Q: What does PBEsol give for FePtNi$_2$ [Pmm2] (ε_[100] = +1.5%, uniaxial)?
A: The cell length a is 3.737 Å, the b lattice parameter is 3.671 Å, the c is 10.52 Å, the mass density is 12.71 g/cm3, the mean nearest-neighbor separation is 2.509 Å and the shortest Fe–X distance (X in the first shell) is 2.438 Å.

Q: What does LDA give for CrMoC$_2$ [R$\bar{3}$m] ((0001) in-plane biaxial strain of -1%)?
A: The magnetic moment per atom is 0.4 μB/atom.

Task: estimate the PBE result for PbZnS$_2$ [R$\bar{3}$m].
Answer: cell length a 3.893 Å, c 19.56 Å, mass density 6.536 g/cm3, mean nearest-neighbor separation 2.701 Å, shortest Zn–X distance (X in the first shell) 2.616 Å and first-shell Zn bond distance (max.) 2.616 Å

Task: estimate the MACE-MPA-0 (machine-learned potential) result for GaAl$_5$N$_3$P$_3$ [P3m1].
Answer: volume 15 Å³/atom

As measured, GeTe (R3m) has a band gap of 0.6 eV (distorted rock salt).
Task: estimate the PBEsol result for rhombohedral germanium monotelluride.
Answer: calculated band gap 0.4 eV

Task: estimate the r2SCAN result for Ag$_5$CuSn$_2$ [Pmm2] ((100) in-plane biaxial strain of -3%).
Answer: density of states within about 0.2 eV of the Fermi energy 0.258 states/eV per atom

Task: estimate the PBEsol result for In4AlAs5 [I-4m2] (-2.4% uniaxial strain along [100]).
Answer: volume 27 Å³/atom

Q: What does LAK give for Pt$_2$GeSi [Pm]?
A: The density of states within about 0.4 eV of the Fermi energy is 0.231 states/eV per atom.

When Ni (Fm-3m) is measured, the Debye temperature is 375 K (coarse-grained).
Q: What does PBE give for fcc nickel?
A: The elastic Debye temperature θ$_D$ is 487.8 K.

Q: What does r2SCAN give for ZrSnS$_4$ [Cmmm]?
A: The volume is 23 Å³/atom.

Q: What does PBE+D3(BJ) give for aluminum monosulfide (AlS) [P6$_3$mc]?
A: The hole effective mass m$_h$* harmonically averaged over directions is 0.618 m_e.

In experiments on RuP2 (Pnnm), a = 5.117, b = 5.891, c = 2.871 Å (diffraction, on the paper's own axes). In experiments on unstrained RuP2 (loellingite, Pnnm), the density is 6.256 g/cm³ (298 K).
Q: What does PBEsol give for marcasite-type ruthenium diphosphide [Pnnm] ((100) in-plane biaxial strain of +1.5%)?
A: The cell length a is 5.053 Å, the b lattice parameter is 5.957 Å, the c is 2.904 Å, the mass density is 6.192 g/cm3, the mean nearest-neighbor separation is 2.282 Å and the shortest Ru–X distance (X in the first shell) is 2.358 Å.

Q: What does PBEsol give for TiTaNb$_2$N$_4$ [P2/m] (at 2.5 GPa)?
A: The density of states within about 0.2 eV of the Fermi energy is 0.462 states/eV per atom.

Q: What does PBEsol give for Si$_5$C$_3$Ge$_2$ [Cm] (ε_[001] = +3.6%, uniaxial)?
A: The cell length a is 12.18 Å, the b lattice parameter is 3.094 Å, the c is 8.960 Å, the mass density is 3.813 g/cm3, the mean nearest-neighbor separation is 2.017 Å and the shortest C–X distance (X in the first shell) is 1.854 Å.

Task: estimate the AM05 result for Li$_2$AgBi [F$\bar{4}$3m] (remark: doubtful).
Answer: density of states within about 0.2 eV of the Fermi energy 0.068 states/eV per atom

Q: What does PBEsol give for Sn$_5$Si$_3$ [P3m1] ((0001) in-plane biaxial strain of +0.75%)?
A: The density of states within about 0.2 eV of the Fermi energy is 0.150 states/eV per atom, the strain energy E$_s$ is 0.875 meV atom⁻¹ and the average in-plane stress (tensile positive) is 0.712 GPa.

Q: What does PBE give for Mn3FeSi4 [R3]?
A: The cell length a is 6.370 Å, the c is 7.766 Å, the mass density is 6.079 g/cm3 and the mean nearest-neighbor separation is 2.276 Å.

Q: What does PBEsol give for In5GaAs6 [Cm] (+4.5% shear strain between [001] and [010])?
A: The strain energy E$_s$ is 5.067 meV atom⁻¹ and the τ is 1.329 GPa.

Task: estimate the PET-OMat-S (machine-learned potential) result for GeSi$_2$O$_6$ [C222] ((001) in-plane biaxial strain of -0.5%).
Answer: volume 15 Å³/atom

Task: estimate the PBE+D4 result for Hg$_2$PBr [R3m].
Answer: calculated band gap 0.0 eV

Task: estimate the PBEsol result for MgZnO$_2$ [Pmc2$_1$] (ε_[100] = +1.6%, uniaxial).
Answer: electron effective mass 0.26 m_e

Task: estimate the PET-OMat-S (machine-learned potential) result for Ba2Ni5Ge4 [C2/m] (+1.6% biaxial strain in the (010) plane).
Answer: strain energy E$_s$ 4.263 meV atom⁻¹ and average in-plane stress (tensile positive) 2.059 GPa

As measured, PtCo (CuAu type, P4/mmm) has a saturation moment per atom of 1 μB (0 K, ordered state).
Task: estimate the PBE result for L11 PtCo (remark: not the ground state).
Answer: magnetic moment per atom 0.0 μB/atom

Q: What does MACE-MPA-0 (machine-learned potential) give for ScHf$_2$NbO$_8$ [Cmm2]?
A: The volume is 13 Å³/atom.